{"formula": "TiCrP", "sg": "P-62m", "experimental value": "a = 6.4, c = 3.29 Å (diffraction)", "xc": "r2SCAN meta-GGA", "cell length a [angstrom]": 6.378, "unit cell dimension c [angstrom]": 3.227, "density [g/cc]": 5.734, "average nearest-neighbor distance [angstrom]": 2.395, "shortest Cr–neighbor distance in the first coordination shell [angstrom]": 2.286, "longest Cr–X distance (X = first-shell neighbor) [angstrom]": 2.806}
{"formula": "BaZn2Bi2", "sg": "I4/mmm", "case": "[110] axis strained uniaxially by +0.5%", "xc": "r2SCAN meta-GGA", "cell length a [angstrom]": 5.074, "unit cell dimension c [angstrom]": 11.02, "density [g/cc]": 8.030, "average nearest-neighbor distance [angstrom]": 2.910, "shortest Bi–neighbor distance in the first coordination shell [angstrom]": 2.966, "longest Bi–X distance (X = first-shell neighbor) [angstrom]": 2.966}
{"formula": "LaY3Ag2", "sg": "P4/mmm", "xc": "r2SCAN meta-GGA", "cell length a [angstrom]": 3.625, "unit cell dimension c [angstrom]": 12.69, "density [g/cc]": 6.185, "average nearest-neighbor distance [angstrom]": 3.205, "shortest Y–neighbor distance in the first coordination shell [angstrom]": 3.112, "longest Y–X distance (X = first-shell neighbor) [angstrom]": 3.155}
{"formula": "Ti3MoC3N", "sg": "R3m", "case": "(10-10) plane strained biaxially by -2.25%", "xc": "r2SCAN meta-GGA", "cell length a [angstrom]": 3.057, "unit cell dimension c [angstrom]": 29.24, "density [g/cc]": 6.211, "average nearest-neighbor distance [angstrom]": 2.111, "shortest C–neighbor distance in the first coordination shell [angstrom]": 2.092, "longest C–X distance (X = first-shell neighbor) [angstrom]": 2.168}
{"formula": "C4H10Cl2N10Zn", "sg": "C2/c", "experimental value": "a = 13.358, b = 9.694, c = 10.999 Å (single crystal, 120 K, single-crystal X-ray diffraction, on the paper's own axes)", "xc": "HSE06+D3", "cell length a [angstrom]": 13.43, "b-axis lattice constant [angstrom]": 9.722, "unit cell dimension c [angstrom]": 10.95, "density [g/cc]": 1.865, "average nearest-neighbor distance [angstrom]": 1.248, "lattice parameter β (conventional cell) [degrees]": 123.5}
{"formula": "HfTi2Zn3", "sg": "P4/mmm", "xc": "r2SCAN meta-GGA", "cell length a [angstrom]": 3.177, "unit cell dimension c [angstrom]": 9.519, "density [g/cc]": 8.129, "average nearest-neighbor distance [angstrom]": 2.726}
{"formula": "Pd4CuAgSn2", "sg": "P4/nmm", "xc": "r2SCAN meta-GGA", "cell length a [angstrom]": 4.453, "unit cell dimension c [angstrom]": 13.00, "density [g/cc]": 10.75, "average nearest-neighbor distance [angstrom]": 2.738, "shortest Pd–neighbor distance in the first coordination shell [angstrom]": 2.699, "longest Pd–X distance (X = first-shell neighbor) [angstrom]": 3.403}
{"formula": "TlGaSeTe", "sg": "R3m", "xc": "rVV10", "cell length a [angstrom]": 4.201, "unit cell dimension c [angstrom]": 50.01, "density [g/cc]": 6.266, "average nearest-neighbor distance [angstrom]": 2.719}
{"formula": "Mg4S2SeTe", "sg": "P3m1", "xc": "DFT (PBEsol)", "cell length a [angstrom]": 4.206, "unit cell dimension c [angstrom]": 13.49, "density [g/cc]": 2.955, "average nearest-neighbor distance [angstrom]": 2.514, "shortest Mg–neighbor distance in the first coordination shell [angstrom]": 2.441, "longest Mg–X distance (X = first-shell neighbor) [angstrom]": 2.800}
{"formula": "HfTaV2O6", "sg": "R3", "case": "at 5 GPa", "xc": "r2SCAN meta-GGA", "cell length a [angstrom]": 5.120, "unit cell dimension c [angstrom]": 14.61, "density [g/cc]": 8.369, "average nearest-neighbor distance [angstrom]": 2.033, "shortest V–neighbor distance in the first coordination shell [angstrom]": 2.064, "longest V–X distance (X = first-shell neighbor) [angstrom]": 2.121}
{"formula": "TaNbAu6Zn4", "sg": "P4/mmm", "case": "at 5 GPa", "xc": "r2SCAN meta-GGA", "cell length a [angstrom]": 2.931, "unit cell dimension c [angstrom]": 44.06, "density [g/cc]": 15.06, "average nearest-neighbor distance [angstrom]": 2.745, "shortest Au–neighbor distance in the first coordination shell [angstrom]": 2.716, "longest Au–X distance (X = first-shell neighbor) [angstrom]": 2.931}
{"formula": "C7H4Cl2O", "sg": "P21", "experimental value": "a = 3.809, b = 14.889, c = 6.201 Å (single crystal, 120 K, single-crystal X-ray diffraction, on the paper's own axes)", "xc": "HSE06+D3", "cell length a [angstrom]": 3.895, "b-axis lattice constant [angstrom]": 14.91, "unit cell dimension c [angstrom]": 6.199, "density [g/cc]": 1.614, "average nearest-neighbor distance [angstrom]": 1.250, "lattice parameter β (conventional cell) [degrees]": 90.49}